LDA run on Ge₄S₂SeTe (Pm), +2% biaxial strain in the (001) plane finished: cell volume per atom = 22.0 A^3/atom
PET-OMat-S+D3(BJ) (machine-learned potential) run on ScAl₅N₆ (C2/m), -2% uniaxial strain along [010] finished: cell volume per atom = 8.6 A^3/atom
SevenNet-l3i5 (machine-learned potential) run on Sn2AlTaO6 (P4/mmm) finished: cell volume per atom = 12.4 A^3/atom
PET-MAD-S 1.6 (machine-learned potential) run on GeSiO₄ (Imm2), at 7.5 GPa finished: cell volume per atom = 15.5 A^3/atom
SevenNet-l3i5 (machine-learned potential) run on NbSiC₂ (P6₃mc) finished: cell volume per atom = 12.4 A^3/atom
LDA run on cubic GaN finished: cell volume per atom = 11.5 A^3/atom [lab value: GaN (P63mc): volume 11.52 Å³/atom (diffraction)]
r²SCAN run on GeSc₂SeTe₃ (Imm2), -0.8% uniaxial strain along [010] finished: cell volume per atom = 27.8 A^3/atom
PET-OMat-S (machine-learned potential) run on In5N2Sb3 (I-4m2), -0.8% biaxial strain in the (001) plane finished: cell volume per atom = 26.7 A^3/atom
MACE-MPA-0 (machine-learned potential) run on CdHg₂Zn₂S₅ (Imm2) finished: cell volume per atom = 23.9 A^3/atom
SevenNet-0 (machine-learned potential) run on ZrTi2MoSi8 (C222) finished: cell volume per atom = 14.6 A^3/atom
SCAN run on MoAlGe (P3212) finished: cell volume per atom = 14.8 A^3/atom
GGA-PBE run on Sr₂CoWS₆ (Fm-3m), at 4 GPa finished: cell volume per atom = 19.8 A^3/atom
r²SCAN run on B2 PdAl, at 10 GPa finished: cell volume per atom = 13.5 A^3/atom
GGA-PBE run on tetragonal BaTiO3 (P4mm), -1.2% uniaxial strain along [001] finished: cell volume per atom = 13.4 A^3/atom [lab value: unstrained BaTiO3 (P4mm): volume 12.81 Å³/atom (298 K, diffraction)]
GGA-PBEsol run on BaMnSb₂ (I4/mmm), +1% uniaxial strain along [110] finished: cell volume per atom = 29.1 A^3/atom [lab value: unstrained BaMnSb2 (I4/mmm): volume 31.22 Å³/atom (diffraction)]
GGA-PBEsol run on Cu4Al3 (C2/m), -1% biaxial strain in the (001) plane finished: cell volume per atom = 12.7 A^3/atom
GGA-PBE run on LuYAl₂O₆ (R32), at 6 GPa finished: cell volume per atom = 10.0 A^3/atom
SCAN run on hexagonal Lu₂O₃ finished: cell volume per atom = 12.6 A^3/atom [lab value: Lu2O3 (I213): volume 13.94 Å³/atom (diffraction)]
PET-MAD-S 1.6 (machine-learned potential) run on Mg2AgCd (Fm-3m), +1% uniaxial strain along [111] finished: cell volume per atom = 19.2 A^3/atom
MACE-MPA-0 (machine-learned potential) run on Pt2CuAl6 (P-3m1), at 6 GPa finished: cell volume per atom = 16.2 A^3/atom
AM05 run on CaCu5-type SrCu₅ (P6/mmm), +1.5% biaxial strain in the (0001) plane finished: cell volume per atom = 15.6 A^3/atom [lab value: unstrained SrCu5 (P6/mmm): volume 16.21 Å³/atom (diffraction)]
PET-OMat-S (machine-learned potential) run on BaTe₃ (P-42₁m) finished: cell volume per atom = 35.8 A^3/atom
LDA run on RbTl₂Bi (Fm-3m), -0.8% biaxial strain in the (001) plane finished: cell volume per atom = 31.6 A^3/atom
GGA-PBEsol run on RuRh (P-3m1) finished: cell volume per atom = 13.5 A^3/atom
PBEsol+U run on SrYZnTaO6 (F-43m) finished: cell volume per atom = 12.4 A^3/atom
MACE-MPA-0 (machine-learned potential) run on Zn₂LaTaN₄ (I-4m2) finished: cell volume per atom = 13.3 A^3/atom
PET-OMat-S (machine-learned potential) run on Mg₂TiGeO₆ (R3), at 10 GPa finished: cell volume per atom = 9.8 A^3/atom
GGA-PBEsol run on LiLaF₄ (P-6m2) finished: cell volume per atom = 12.1 A^3/atom
r²SCAN run on CsCl-type VRu finished: cell volume per atom = 13.4 A^3/atom [lab value: volume 13.37 Å³/atom (diffraction)]
r²SCAN run on Au₄PbSnP₄ (Amm2), at 2 GPa finished: cell volume per atom = 20.5 A^3/atom
GGA-PBEsol run on In2SbCl (Pmn21) finished: cell volume per atom = 28.7 A^3/atom
GFN1-xTB (tight binding) run on Si-II, -1% biaxial strain in the (001) plane finished: cell volume per atom = 16.7 A^3/atom [lab value: unstrained Si (Fd-3m): volume 20.02 Å³/atom (298 K, diffraction)]